CdZn$_4$Be$_3$Se$_8$ [Cmm2, no. 35]; HSE06; calculated smallest direct gap: 2.90 eV
OsBeSi [P3$_1$12, no. 151]; r2SCAN; calculated smallest direct gap: 0.78 eV
K$_8$Li$_4$Ba$_3$Ni$_3$As$_6$S$_6$ [Pmma, no. 51]; HSE06; calculated smallest direct gap: 1.43 eV
RbCoO$_2$ [I$\bar{4}$2d, no. 122]; HSE06; calculated smallest direct gap: 2.84 eV; calculated density: 4.50 g cm⁻³ [experiment: RbCoO2 (orthorhombic, Pbca): density 4.46 g/cm³ (powder, directly measured, not X-ray density)]
Ba$_3$Tb$_2$O$_6$ [P4$_2$/mnm, no. 136]; HSE06 (remark: 4f levels left out); calculated smallest direct gap: 4.11 eV
GeSi$_3$ [I$\bar{4}$2d, no. 122]; HSE06; calculated smallest direct gap: 1.18 eV; calculated band-gap energy (incl. SOC): 1.05 eV
Al$_{13}$TiO$_7$N$_9$ [Pm, no. 6]; HSE06; calculated smallest direct gap: 1.21 eV
RbYSe2 [P63/mmc], no spin; r2SCAN; calculated smallest direct gap: 3.13 eV
KV$_2$Mo$_2$O$_8$(AsO$_4$) [P2$_1$2$_1$2$_1$, no. 19]; HSE06; calculated smallest direct gap: 2.59 eV; calculated band-gap energy (incl. SOC): 2.57 eV
Ge$_4$Te$_3$Se$_4$ [P$\bar{1}$, no. 2], spin-unpolarized; r2SCAN+rVV10; calculated smallest direct gap: 0.50 eV
Ba$_3$Rh$_2$O$_9$ [P6$_3$/mmc, no. 194]; HSE06; calculated smallest direct gap: 2.20 eV
GdLuO$_3$ [Pnma, no. 62]; HSE06; calculated smallest direct gap: 6.08 eV
BiZnNbO6 [P-421m]; HSE06; calculated smallest direct gap: 1.58 eV; calculated band-gap energy (incl. SOC): 1.63 eV
LaYAl$_2$O$_6$ [Pmn2$_1$, no. 31]; HSE06; calculated smallest direct gap: 6.38 eV; calculated band-gap energy (incl. SOC): 6.35 eV; calculated density: 5.95 g cm⁻³; energy relative to competing phases: 28 meV atom⁻¹
BiAlO$_3$ [Pnma, no. 62]; HSE06; calculated smallest direct gap: 3.71 eV; calculated density: 8.77 g cm⁻³; energy relative to competing phases: 96 meV atom⁻¹ [experiment: BiAlO3 (perovskite, R3c): density 8.201 g/cm³ (from unit-cell volume)]
Mg$_5$ZnN$_4$ [Pmmn, no. 59]; HSE06; calculated smallest direct gap: 2.14 eV; calculated density: 3.33 g cm⁻³; energy relative to competing phases: 101 meV atom⁻¹
Ca₃AgAlAs₂Se₂ [P2₁/c, #14]; HSE06; calculated smallest direct gap: 1.84 eV; calculated band-gap energy (incl. SOC): 1.76 eV; calculated density: 4.35 g cm⁻³; energy relative to competing phases: 9 meV atom⁻¹
sphene (calcium titanium silicate) [C2/c, no. 15]; HSE06; calculated smallest direct gap: 4.84 eV; calculated density: 3.54 g cm⁻³; energy relative to competing phases: -15 meV atom⁻¹ [experiment: density 3.523 g/cm³ (sphene, 298 K, X-ray diffraction)]
Cs3InO3 [P21/c]; HSE06; calculated smallest direct gap: 3.62 eV; calculated density: 5.21 g cm⁻³; energy relative to competing phases: -19 meV atom⁻¹
Bi$_3$SbS$_6$ [Pm, no. 6]; HSE06; calculated smallest direct gap: 1.61 eV
RbZn$_3$GaS$_5$ [P222$_1$, no. 17]; HSE06; calculated smallest direct gap: 2.99 eV
InNbO3 [P4mm]; HSE06; calculated smallest direct gap: 1.76 eV
TaPtAl [F$\bar{4}$3m, no. 216]; r2SCANh; calculated smallest direct gap: 1.26 eV; calculated density: 12.25 g cm⁻³; energy relative to competing phases: 13 meV atom⁻¹
Al$_4$Sb$_3$As [P6$_3$mc, no. 186]; HSE06; calculated smallest direct gap: 1.65 eV
K2GeSi10 [Ama2]; HSE06; calculated smallest direct gap: 0.06 eV; calculated density: 2.60 g cm⁻³; energy relative to competing phases: 73 meV atom⁻¹
Y$_3$Sb$_5$O$_{12}$ [I2$_1$3, no. 199]; HSE06; calculated smallest direct gap: 3.26 eV
Dy2Mn2O7 [Fd-3m]; HSE06 (remark: 4f levels left out); calculated smallest direct gap: 2.68 eV
Ag$_2$BeSiO$_4$ [Pca2$_1$, no. 29]; HSE06; calculated smallest direct gap: 2.33 eV; calculated band-gap energy (incl. SOC): 2.31 eV; calculated density: 5.87 g cm⁻³; energy relative to competing phases: 33 meV atom⁻¹
CuGaSnS4 [I-4]; HSE06; calculated smallest direct gap: 1.79 eV; calculated density: 4.10 g cm⁻³
cadmium hydroxide [Cm, no. 8]; HSE06; calculated smallest direct gap: 3.54 eV; calculated band-gap energy (incl. SOC): 3.42 eV [experiment: Cd(OH)2 (P-3m1): band gap 4.45 eV (nanostructure, 40 nm, optical absorption)]
Mg$_3$ZnO$_4$ [Pmn2$_1$, no. 31]; HSE06; calculated smallest direct gap: 4.51 eV; calculated density: 3.55 g cm⁻³; energy relative to competing phases: 65 meV atom⁻¹
BaCaSi$_4$O$_{10}$ [P4/ncc, no. 130]; HSE06; calculated smallest direct gap: 6.01 eV; calculated band-gap energy (incl. SOC): 6.01 eV